First-principles data

compound; space group; case; theory; remark; result; observed
Cl2Cs2F2Pb (100); I4/mmm; 9.7 Å film; DFT-LDA; -; electron affinity 2.0 eV; -
strontium titanium oxide (Sr3Ti2O6); I4/mmm; -; PBEsol+DMFT; -; theoretical band gap 0.0 eV; -
AsBGa2In3Sb5; Pmm2; -; PET-OMAD-S (machine-learned potential); -; "shear modulus (Hill average) 23.62 GPa; Young's modulus (Hill average) 61.38 GPa; highest zone-centre vibration of the computed cell 494.6 cm⁻¹; energy of mixing from Ga2B4AsSb5 and Ga2In4AsSb5 in the Pmm2 structure 52.49 meV/atom; Poisson's ratio (Hill average) 0.299; Vickers hardness (empirical estimate) 3.567 GPa"; -
SrSn3; R-3m; Ba substituting for Sr (site 1 of 2), 1 in 8; vdW-DF2; -; density of states within about 0.4 eV of the Fermi level 0.459 states/eV per atom; -
lanthanum platinum aluminum silicide (La2Pt4Al3Si); P-4m2; neutral Pt self-interstitial (Pt(i)), 30-atom cell; r²SCAN; -; density of states within about 0.4 eV of the Fermi level 0.507 states/eV per atom; -
intermetallic Ti16FeCo15; Fm-3m; -; GGA-PBEsol; -; "density of states within about 0.4 eV of the Fermi level 1.073 states/eV per atom; spin polarisation near the Fermi level 14.75 %; largest spin moment on one atom 0.924 μB"; -
intermetallic ScZr9In2; P4/mmm; neutral Zr-on-In antisite (ZrIn), 24-atom cell, from the pure elements; MACE-MPA-0 (machine-learned potential); -; defect formation energy 1.3 eV; -
calcium magnesium platinum phosphide (Ca2MgPt7P3); I-4m2; neutral vacancy on the Pt sublattice (VPt) (site 2 of 4), 26-atom cell; r²SCAN; -; density of states within about 0.4 eV of the Fermi level 0.328 states/eV per atom; -
strontium calcium palladium antimonide (Sr2CaPd3Sb4); P-4m2; neutral Pd-on-Sb antisite (PdSb) (site 2 of 3), 30-atom cell; GGA-PBEsol; -; density of states within about 0.4 eV of the Fermi level 0.447 states/eV per atom; -
intermetallic Ag4Cu3; R3m; neutral Cu self-interstitial (Cu(i)), 28-atom cell, Ag-rich; r²SCAN; doubtful: the reference from which the result counts may be unsound; defect formation energy 1.5 eV; -
intermetallic LaSc2Ga4 (010); Immm; 8.3 Å film; HSE; -; work function 3.7 eV; -
magnesium copper arsenide (MgCuAs); P3m1; (11-20)-oriented surface, 8.2 Å film; GGA-PBEsol; -; surface energy 0.6 J/m²; -
intermetallic BaCa (100); P4/nmm; 14.0 Å film; GGA-PBEsol; -; work function 2.6 eV; -
AsSiTe2Ti2; P-4m2; freestanding sheet, 1 layer; rVV10; -; cleavage energy 0.5 J/m²; -
intermetallic Ca5ZnPb3 (11-20); P63/mcm; 9.4 Å film; HSE; -; density of states within about 0.2 eV of the Fermi level 0.527 states/eV per atom; -
GeHfSi2TiV; Pmmn; -; GGA-PBEsol; -; energy of formation -0.4 eV per atom; -
CKNSe; Pbcm; -; r²SCAN; -; energy of formation -0.4 eV per atom; -
VMoAs4; Cm; -; r²SCAN; -; volume 17 Å³ per atom; -
PtSe2Te2Zr; P3m1; Se-site Bi (BiSe) (next to 3 Zr), 1 in 8; rev-vdW-DF2; -; density of states within about 0.4 eV of the Fermi level 0.268 states/eV per atom; -
intermetallic CoPt2 (110); I4/mmm; 3.8 Å film; r²SCAN; -; "density of states within about 0.2 eV of the Fermi level 0.885 states/eV per atom; spin polarisation near the Fermi level -49.11 %; largest spin moment on one atom 2.347 μB"; -
tantalum molybdenum sulfide (TaMo2S6); Cm; -; r2SCAN+D3(BJ); -; "density 5.728 g/cm³; mean distance to the nearest neighbour 2.409 Å; lattice constant a 16.82 Å; lattice constant b 3.235 Å; lattice constant c 6.307 Å; β of the conventional cell 107.3 °"; -
intermetallic Pt3In; P63/mmc; -; r²SCAN; -; volume 16 Å³ per atom; Pt3In (Pm-3m): volume 15.86 Å³/atom (diffraction)
intermetallic SrAu4In; F-43m; -; r²SCAN; -; density of states within about 0.4 eV of the Fermi level 0.469 states/eV per atom; -
D019 Ir3W; -; W-site In (InW), 1 in 6; BLYP; doubtful: it includes the strain energy of another functional's geometry; substitution energy 1.3 eV; -